Simulation summary

formula	space group	method	result	measured
CsInTe₂	I4/mcm	r2SCAN meta-GGA	modulus of elasticity in shear 9.7 GPa; Young modulus 24.4 GPa	-
AsNa	P2₁/c	r2SCAN+rVV10	magnetization M 0.00 μB/atom	-
Mg3TaIr4	P4/mmm	r2SCAN meta-GGA	ρ 14.16 g cm⁻³; energy above the convex hull of competing phases -30 meV/atom; cohesive energy of the solid 5.82 eV/atom; electronic DOS g(EF) 0.22 per eV per atom	-
hexagonal N₃W₂	-	vdW-DF-cx	formation energy from the elements -0.27 eV/atom	-
F₆MnRb₂	P6₃mc	HSE06 hybrid DFT	formation energy from the elements -2.80 eV/atom	-
PtSbSi	Pbca	r2SCAN+rVV10	mean atomic volume 19.3 A^3/atom	volume 18.99 Å³/atom (diffraction)
CsO₆TeV	Imma	HSE06 hybrid DFT	computed direct band gap 2.89 eV	-
BiO₄Sb	P1̄	r2SCAN meta-GGA	formation energy from the elements -1.48 eV/atom	-